DFT (LDA) gives Pd3In [No. 221] (+1.5% biaxial strain in the (111) plane) a lowest optical phonon at the zone centre (negative if imaginary) of 120.7 cm⁻¹. rVV10 predicts that tetradymite-type Sb2SeTe2 (remark: without LO-TO splitting) has a top optical phonon of 168 cm⁻¹. As measured, it has a highest zone-centre phonon of 168 cm⁻¹ (rhombohedral tetradymite-type, 300 K, polarised micro-Raman). MACE-MPA-0 (machine-learned potential) predicts that Rb2LiBi [Cmcm] (remark: without LO-TO splitting) has a top optical phonon of 402 cm⁻¹. DFT (r2SCAN) gives AlB2N3 [No. 119] a lattice constant a of 2.712 Å, a lattice constant c of 11.89 Å, a density of 3.440 g/cm³, a mean distance to the nearest neighbour of 1.649 Å, a shortest distance from N to its first shell of neighbours of 1.613 Å and a longest distance from N to its first shell of neighbours of 1.620 Å. LDA (VWN) predicts that MnPd2In [Fm-3m] has a density of states within about 0.2 eV of the Fermi level of 0.500 states/eV per atom, a mean Fermi velocity of 6.685 10⁵ m/s, a spin polarisation near the Fermi level of -23.92 % and a largest spin moment on one atom of 3.870 μB. In the lab, it shows an ordered moment of 4.3 μB (cubic, for Mn, 4.2 K). DFT (r2SCAN) gives Sr2SnO2S2 [No. 12] a volume of 20 Å³ per atom. DFT (PBEsol) predicts that MgZnS2 [No. 156] (-1.2% biaxial strain in the (0001) plane) has a volume of 21 Å³ per atom. DFT (PBEsol) gives lanthanum indate [No. 167] a highest zone-centre vibration of the computed cell of 627.3 cm⁻¹. SevenNet-l3i5 (machine-learned potential) predicts that Lu2HfO5 [No. 15] has a bulk modulus of 159 GPa. hybrid DFT (HSE06) gives Zr2Au [No. 12] an energy of formation of -0.5 eV per atom. DFT (LDA) gives Sc2In2AlN5 [No. 160] (remark: doubtful: it includes the strain energy of another functional's geometry) an energy of formation of -1.2 eV per atom. DFT (r2SCAN) predicts that Al4P3As [No. 115] (-1.6% uniaxial strain along [100]) (remark: without LO-TO splitting) has a top optical phonon of 476 cm⁻¹.